dolomite-type BaB2TiO6 (R-3): theory against experiment

Lattice constant a: calculated: PBEsol 5.036 Å; PBE 5.072 Å; r²SCAN 5.044 Å | experiment: 5.026 Å (single crystal, single-crystal X-ray diffraction)
Lattice constant c: calculated: PBE 16.83 Å; r²SCAN 16.4 Å; PBEsol 16.33 Å | experiment: 16.384 Å (diffraction); 16.397 Å (single crystal, single-crystal X-ray diffraction)
Static dielectric constant: calculated: PBE 18.67; r2SCANh 16; r²SCAN 16.7; PBEsol 18.14; HSE06 16.5; r2SCAN+rVV10 16.3 | experiment: 11.5 (ceramic, microwave frequency)
Volume: calculated: r²SCAN 12.03 Å³/atom; PBEsol 11.9 Å³/atom; AFQMC on the volume (with the RPA's size correction) 11.94 Å³/atom; WC 11.94 Å³/atom; MACE-MPA-0 (machine-learned potential) 12.43 Å³/atom; SevenNet-0 (machine-learned potential) 12.47 Å³/atom; PET-MAD-S 1.6 (machine-learned potential) 12.05 Å³/atom; PBE 12.41 Å³/atom; r2SCAN+U 12.07 Å³/atom; r2SCANh 11.96 Å³/atom; r2SCAN+rVV10 11.85 Å³/atom; HSE06 12.08 Å³/atom | experiment: 11.92 Å³/atom (diffraction)